{"formula": "trigonal CdZnSeTe", "sg": "P3m1, No. 156", "case": "+1% (0001) biaxial strain, out-of-plane dimension fixed", "xc": "DFT-HSE06", "calculated lowest direct bandgap [eV]": 0.476}
{"formula": "rhombohedral graphite (C)", "sg": "R-3m, No. 166", "case": "initial space group C2/m", "xc": "LDA (VWN)", "remark": "doubtful: the gap is so narrow that the bands may be crossed or inverted", "calculated lowest direct bandgap [eV]": 0.016, "expt.": "C (diamond, Fd-3m): smallest direct gap 7.3 eV (Γ25'v to Γ15c)"}
{"formula": "rhombohedral YAlO3", "sg": "R-3, No. 148", "case": "+1.5% (0001) biaxial strain, out-of-plane dimension fixed", "xc": "HSE06@PBE", "calculated lowest direct bandgap [eV]": 6.590}
{"formula": "w-BN", "sg": "P63mc", "case": "+0.75% biaxial strain in the (0001) plane", "xc": "DFT-PBE", "calculated lowest direct bandgap [eV]": 8.136, "expt.": "BN (hexagonal (layered), P63/mmc): smallest direct gap 6.42 eV (film, 300 K, photocurrent excitation spectroscopy)"}
{"formula": "Ga2PAs", "sg": "Pmn21", "case": "+2% biaxial strain in the (001) plane, other dimensions held", "xc": "HSE06@PBE", "calculated lowest direct bandgap [eV]": 1.570, "expt.": "GaP0.5As0.5 (alloy, F-43m): smallest direct gap 2.04 eV (polycrystal, 1e+17 carriers per cm³, 300 K, electroreflectance)"}
{"formula": "tetragonal CdCl2", "sg": "P-4m2, No. 115", "xc": "DFT-r2SCAN", "calculated lowest direct bandgap [eV]": 3.329, "expt.": "CdCl2 (R-3m): band gap 6.4 eV (single crystal, near-normal-incidence reflectance)"}
{"formula": "rhombohedral HgPbSeTe", "sg": "R3m, No. 160", "xc": "PBE+D3(BJ)", "calculated lowest direct bandgap [eV]": 0.354}
{"formula": "tetragonal Ba2HfZrO6", "sg": "P4/mmm, No. 123", "xc": "HSE06@PBE", "calculated lowest direct bandgap [eV]": 5.391}
{"formula": "2H-SiC", "sg": "P63mc", "xc": "GFN1-xTB (tight binding)", "calculated lowest direct bandgap [eV]": 4.221, "expt.": "SiC (3C, F-43m): smallest direct gap 6.0 eV (298 K)"}
{"formula": "rhombohedral CdZnSSe", "sg": "R3m, No. 160", "case": "(0001) plane strained biaxially by -0.5%", "xc": "HSE06@PBE", "calculated lowest direct bandgap [eV]": 1.512, "expt.": "Cd0.5Zn0.5S0.5Se0.5 (wurtzite, P63mc): band gap 2.45 eV (film, 300 K, optical transmission)"}
{"formula": "monoclinic Y2Hf2O7", "sg": "C2/m, No. 12", "xc": "DFT-PBE", "calculated lowest direct bandgap [eV]": 4.654}
{"formula": "BP", "sg": "R-3m", "xc": "DFT-PBEsol", "calculated lowest direct bandgap [eV]": 2.325, "expt.": "BP (F-43m): smallest direct gap 4.25 eV (film, photo- and electroreflectance)"}
{"formula": "rhombohedral Y3AlO6", "sg": "R3, No. 146", "case": "in the In3AlO6 lattice", "xc": "DFT-PBEsol", "calculated lowest direct bandgap [eV]": 4.999}
{"formula": "wurtzite CuI", "sg": "P6_3mc, No. 186", "xc": "GW (G0W0 from LDA)", "calculated lowest direct bandgap [eV]": 1.953, "expt.": "CuI (F-43m): band gap 2.95 eV (298 K)"}
{"formula": "o-P2O5", "xc": "HSE06@PBE", "calculated lowest direct bandgap [eV]": 7.604}
{"formula": "CdZnS2", "sg": "Pm", "xc": "TPSS", "calculated lowest direct bandgap [eV]": 1.575}